Simulation summary

According to HSE06 (with PBE's spin-orbit coupling added), demicheleite-(Cl) (BiSCl) (Pnma) (gap: HSE06, wavelength: 900, thickness: 500) has a calculated excess of the least direct gap over the band gap with spin-orbit coupling of 0.08 eV.

At the r2SCAN level, BaAl2 (#227) shows a formation energy of -0.24 eV/atom.

At the HSE06+D3 level, rhombohedral yttrium oxyfluoride (#166) (remark: without LO-TO splitting) shows a highest zone-center phonon of 499 cm-1.

According to r2SCAN, Cu3PaS4 (#215) has a formation energy of -0.55 eV/atom.

At the r2SCAN level, BaReF6 (#166) shows a magnetic moment of 0.38 μB/atom.

According to r²SCAN+D4, orthorhombic antimony selenide has a volume of 28.1 Å³/atom. When it is measured, the volume is 27.09 Å³/atom (diffraction).

At the HSEsol level, MgCdPN3 (#4) shows a magnetic moment of 0.00 μB/atom.

At the r2SCAN level, cubic Laves phase ThOs2 shows a magnetic moment of 0.00 μB/atom.

At the HSE06 level, RbLuSiO4 (#4) shows a calculated least direct gap of 6.27 eV, a density of 5.28 g/cm³ and an energy above competing phases of 52 meV/atom.

According to r2SCAN, Be6SiC4 (#111) has a formation energy of -0.11 eV/atom.

At the r2SCAN level, Sr2HfReO6 (#14) shows a volume of 13.1 Å³/atom.

According to HSEsol, Ba2LuO3F (#62) has a magnetic moment of 0.00 μB/atom.

At the r²SCAN+U level, NiF3 (nickel trifluoride) (#10) shows a calculated band gap of 0.00 eV.

According to DD-r²SCANH with spin-orbit coupling, 2H-tungsten sulfoselenide has an excess of the least direct gap over the band gap by DD-r2SCANH of 0.31 eV.

At the the free ion's multiplets level, Cm2Mn2Ga (Immm) shows a free f ion's effective moment at 300 K of 7.7 μB.

At the r²SCAN+rVV10 level, Sr5Cu2F12 (#21) shows a magnetic moment of 0.00 μB/atom.

According to r2SCAN, β-cristobalite aluminum phosphate has a formation energy of -2.83 eV/atom. Measurements on AlPO4 (P3221) find a formation enthalpy of -1734 kJ/mol, or -2.995 eV/atom (298.15 K, HF solution calorimetry of Juza et al.).

According to r2SCAN, Y2WO6 (P2/c) has a volume of 12.4 Å³/atom. Experimentally, Y2WO6 (P212121) has a volume of 13.01 Å³/atom (diffraction).

According to PBEsol+U+V, LiMnPO4 (lithium manganese phosphate) (#63) (element: Mn) has a mean U by linear response of 6.62 eV, a mean V to the ligands by linear response of 0.96 eV and a d share of the valence-band top by PBEsol+U+V of 21 %.

At the HSE06 level, TlY2Cl7 (Cmmm) shows a formation energy of -2.20 eV/atom.

At the HSE06 level, Li2SiF6 (lithium hexafluorosilicate) (#18) shows a formation energy of -3.28 eV/atom. As measured, Li2SiF6 (P321) has a formation enthalpy of -2880 kJ/mol (298.15 K).

At the r²SCAN with independent particles and HSE06's gap, where absorption reaches 1 per μm level, CdC2O4 (cadmium oxalate) (#14) (gap: HSE06, wavelength: 589, thickness: 500) (remark: by direct transitions alone, 0.09 eV above the indirect gap) shows a photon energy at which absorption reaches 1 per μm of 5.22 eV.

At the r2SCAN level, YZnGe (#194) shows a bulk modulus of 85 GPa.

At the HSEsol level, NaLi2Bi (#225) shows a magnetic moment of 0.00 μB/atom.